Measurements on unstrained HgSe (F-43m) find a highest zone-centre phonon of 133 cm⁻¹ (90 K, Raman scattering). We ran Stillinger-Weber (force field) on tiemannite (mercury(II) selenide) (+3% biaxial strain in the (001) plane) (remark: without LO-TO splitting) and found that its highest Γ-point phonon frequency is 212 cm⁻¹. When NaInI2O6 (space group Pc) is calculated with PBEsol (remark: doubtful: the cell's symmetry or starting geometry may have kept it from a lower structure), the average distance from the In site to its 4 nearest neighbors is 2.078 angstrom. In the lab, unstrained ZnS (F-43m) shows a volume of 19.09 Å³/atom (diffraction). We ran PBEsol on sphalerite (zinc monosulfide) (-1% uniaxial strain along [111]) and found that its V/N is 19.1 Å³ per atom. When AgIn2 (I4/mcm) is measured, the volume is 22.17 Å³/atom (diffraction). When AgIn2 (space group R3m) is calculated with PET-MAD-S 1.6 (machine-learned potential), the V/N is 22.7 Å³ per atom. We ran PW91 on CeGa2Al2 (space group I4/mmm) and found that its net spin moment is 0.15 Bohr magnetons per atom. When Al3As2Sb (space group P3m1) (-1.5% biaxial strain in the (11-20) plane) is calculated with PBE, the calculated band gap Eg is 0.59 eV. When CoNiGeSi (space group P21) (-1.5% biaxial strain in the (100) plane, other dimensions held) is calculated with MS2, the calculated band gap Eg is 0.00 eV. When LuAl3O6 (space group R3) (+0.75% biaxial strain in the (11-20) plane) is calculated with PBE, the V/N is 10.0 Å³ per atom. When GaAlAs2 (space group P-4m2) is calculated with PET-OMAD-S+D3(BJ) (machine-learned potential), the VRH shear modulus G is 36.94 GPa and the Hill-averaged Young's modulus is 94.39 GPa. When CuMnSbO4 (space group Pnma) is calculated with PBE+U, the highest spin magnetic moment among all atomic sites is 4.630 μB. When Cd2ZrSiO6 (space group Fm-3m) is calculated with LDA (remark: doubtful), the electronic DOS in a window of about ±0.2 eV centered on the Fermi energy is 0.021 states/eV per atom. When PbSn (space group Pm-3m) is calculated with MACE-MPA-0 (machine-learned potential), the structural energy difference relative to the I-4m2 form is -37.21 meV/atom. When zinc tin nitride (space group R3m) (+2% biaxial strain in the (0001) plane) is calculated with r2SCAN+rVV10, the V/N is 13.9 Å³ per atom. When gallium mononitride (+2.4% biaxial strain in the (11-20) plane) is calculated with PET-MAD-S 1.6+D3(BJ) (machine-learned potential), the total energy per atom referenced to zero strain is 15.80 meV/atom and the average in-plane stress (tensile positive) is 9.140 GPa. We ran LDA on Zr3Si3N8 (space group R3) (remark: doubtful: it includes the strain energy of another functional's geometry) and found that its formation energy per atom is -1.50 eV per atom. When TaVO5 (Pnma) is measured, the volume is 16.19 Å³/atom (diffraction). We ran PBE on TaVO5 (space group I4mm) and found that its V/N is 17.3 Å³ per atom.